Calculated properties

| crystal | space group | system | measured | functional | remark | result |
|---|---|---|---|---|---|---|
| wurtzite MgS | P63mc, hexagonal | - | - | r²SCAN | - | orientation-averaged phonon thermal conductivity at 300 K 40.30 W/(m K); lattice contribution to the thermal conductivity normal to the c axis at 300 K 39.92 W/(m K); c-axis lattice thermal conductivity at 300 K 41.07 W/(m K); average κL at 300 K (isotopically pure) 42.75 W/(m K) |
| Al6PAs5 | C222, orthorhombic | -1.5% biaxial strain in the (001) plane | - | PET-MAD-S 1.6 (machine-learned potential) | - | orientation-averaged phonon thermal conductivity at 300 K 53.59 W/(m K); average κL at 300 K (isotopically pure) 53.59 W/(m K) |
| PbAg2MgS4 | P-42m, tetragonal | - | - | r²SCAN | doubtful | orientation-averaged phonon thermal conductivity at 300 K 0.959 W/(m K); c-axis lattice thermal conductivity at 300 K 0.876 W/(m K); average κL at 300 K (isotopically pure) 0.963 W/(m K) |
| 8H-SiC | - | +0.5% biaxial strain in the (0001) plane | unstrained SiC (4H, P63mc): thermal conductivity = 345 W/(m K) (single crystal, along c, 300 K, semi-insulating); unstrained SiC (6H, P63mc): thermal conductivity = 4.9 W/(cm K) (in the basal plane, 298 K); unstrained SiC (phase not stated): thermal conductivity = 4.9 W/(cm K) (300 K) | PET-OMat-S (machine-learned potential) | - | orientation-averaged phonon thermal conductivity at 300 K 288.7 W/(m K); lattice contribution to the thermal conductivity normal to the c axis at 300 K 326.0 W/(m K); c-axis lattice thermal conductivity at 300 K 214.3 W/(m K); average κL at 300 K (isotopically pure) 322.6 W/(m K) |
| Mg2ZnO3 | Immm | +2.4% shear strain between [010] and [100] | - | PET-MAD-S 1.6 (machine-learned potential) | - | orientation-averaged phonon thermal conductivity at 300 K 14.42 W/(m K); average κL at 300 K (isotopically pure) 14.77 W/(m K) |
| ordered In0.6Al0.4N | R3m, rhombohedral | - | - | PET-OMat-S (machine-learned potential) | - | orientation-averaged phonon thermal conductivity at 300 K 42.77 W/(m K); lattice contribution to the thermal conductivity normal to the c axis at 300 K 53.08 W/(m K); average κL at 300 K (isotopically pure) 43.05 W/(m K) |
| 2H-ZnSe | - | +2% biaxial strain in the (11-20) plane | unstrained ZnSe (F-43m): thermal conductivity = 18 W/(m K) (300 K, CVD material), thermal conductivity = 0.19 W/(cm K) (298 K); unstrained ZnSe (cubic, F-43m): thermal conductivity = 18 W/(m K) (single crystal) | r²SCAN | - | orientation-averaged phonon thermal conductivity at 300 K 14.09 W/(m K); lattice contribution to the thermal conductivity normal to the c axis at 300 K 13.83 W/(m K); c-axis lattice thermal conductivity at 300 K 14.61 W/(m K); average κL at 300 K (isotopically pure) 15.01 W/(m K) |
| ordered AlP0.4As0.4Sb0.2 | Imm2, orthorhombic | at 6 GPa | - | PET-OMAD-S (machine-learned potential) | - | orientation-averaged phonon thermal conductivity at 300 K 16.87 W/(m K); average κL at 300 K (isotopically pure) 16.94 W/(m K) |
| ordered Mg0.25Cd0.25Zn0.5S | R3m, rhombohedral | - | - | PBEsol | doubtful | orientation-averaged phonon thermal conductivity at 300 K 8.273 W/(m K); c-axis lattice thermal conductivity at 300 K 4.385 W/(m K); average κL at 300 K (isotopically pure) 8.635 W/(m K) |
| BC8 Si | - | at 4.5 GPa | Si (Ia-3) at ambient pressure: thermal conductivity = 20 W/(m K) (polycrystal, 300 K, measured total) | PET-MAD-S 1.6 (machine-learned potential) | metallic, and in good metals electrons carry most of the heat; the lattice part leaves out scattering by electrons, so may be too high | orientation-averaged phonon thermal conductivity at 300 K 30.12 W/(m K); average κL at 300 K (isotopically pure) 30.91 W/(m K) |
| GaAs | - | - | thermal conductivity = 0.46 W/(cm K) (high resistivity) | PET-OMAD-S (machine-learned potential) | - | orientation-averaged phonon thermal conductivity at 300 K 32.49 W/(m K); average κL at 300 K (isotopically pure) 33.05 W/(m K) |
| MgZnO2 | I41/amd | -2.4% uniaxial strain along [001] | - | r²SCAN | - | orientation-averaged phonon thermal conductivity at 300 K 18.08 W/(m K); lattice contribution to the thermal conductivity normal to the c axis at 300 K 18.03 W/(m K); c-axis lattice thermal conductivity at 300 K 18.19 W/(m K); average κL at 300 K (isotopically pure) 18.35 W/(m K) |